DFT results

triclinic AgAsGa2P4Si2 (P1) by HSE06 → theoretical band-gap energy 1.9 eV
rhombohedral HfN2Sn (R-3m) by r2SCAN+rVV10 → theoretical band-gap energy 0.0 eV
orthorhombic Bi2NbRb7Sb2 (Pmn2_1) by HSE06 → theoretical band-gap energy 1.3 eV
hexagonal N2OsTc3 (P-6m2) by r2SCAN → theoretical band-gap energy 0.0 eV
marcasite-type RuSb2 (Pnnm) by HSE06 → theoretical band-gap energy 0.5 eV [observed: band gap 0.3 eV (powder, 300 K, thermal activation of conductivity)]
rhombohedral BeS2Zn (R3m) by HSE06 → theoretical band-gap energy 3.9 eV
orthorhombic CuSe3TlZr (Cmcm) by HSE06 → theoretical band-gap energy 1.1 eV
hexagonal NaO2Ta (P6_3/mmc) by HSE06 → theoretical band-gap energy 2.4 eV